DFT results

RuFe2Pt in P4/mmm by PET-OMat-S (machine-learned potential) -> bulk elastic modulus 154 GPa
tetragonal NiCo₂TiAl₂ in P4̄m2 by SevenNet-0 (machine-learned potential) -> bulk elastic modulus 123 GPa
NaSb2 in Fd-3m, on the lattice of NaBi2 by PBEsol+D3(BJ) -> bulk elastic modulus 26 GPa
rhombohedral Mg₂GeSiO₆ in R3 by SevenNet-0+D3(BJ) (machine-learned potential) -> bulk elastic modulus 179 GPa
orthorhombic La₃Ir₄Fe₄B₆ in Fmm2 by SevenNet-0 (machine-learned potential) -> bulk elastic modulus 179 GPa
tetragonal KNaLi₂Se₂ in P4mm by PBE+D3(BJ) -> bulk elastic modulus 30 GPa
CsCl-type LaAg in Pm-3m by PET-MAD-S 1.6 (machine-learned potential) -> bulk elastic modulus 51 GPa; vs experiment: bulk modulus 48.9 GPa (270 K, from measured elastic constants)
Ti3LaB in Pm-3m by MACE-MPA-0 (machine-learned potential) -> bulk elastic modulus 62 GPa
hexagonal indium nitride by rev-vdW-DF2 -> bulk elastic modulus 124 GPa; vs experiment: bulk modulus 140 GPa (wurtzite, X-ray)
beta′-CuZn by DFT (r2SCAN) -> bulk elastic modulus 132 GPa; vs experiment: bulk modulus 116.2 GPa (298 K, adiabatic)
orthorhombic hafnium disilicide (HfSi₂) in Fddd by DFT (PBEsol) -> bulk elastic modulus 148 GPa
cubic silver metaphosphate (AgPO₃) in Fd3̄m by PET-MAD-S 1.6+D3(BJ) (machine-learned potential) -> bulk elastic modulus 226 GPa
tetragonal CSi₇ in P4̄m2 by PET-OMat-S (machine-learned potential) -> bulk elastic modulus 101 GPa
orthorhombic MnZnTiO₄ in Imma by SevenNet-0 (machine-learned potential) -> bulk elastic modulus 143 GPa
rhombohedral BiSbSe₃ in R3m by MACE-MPA-0+D3(BJ) (machine-learned potential) -> bulk elastic modulus 36 GPa
cubic barium titanate (BaTiO₃) in Pm3̄m, keeping the PbTiO₃ lattice by DFT (LDA) -> bulk elastic modulus 239 GPa; vs experiment: unstrained BaTiO3 (cubic perovskite, Pm-3m): bulk modulus 200 GPa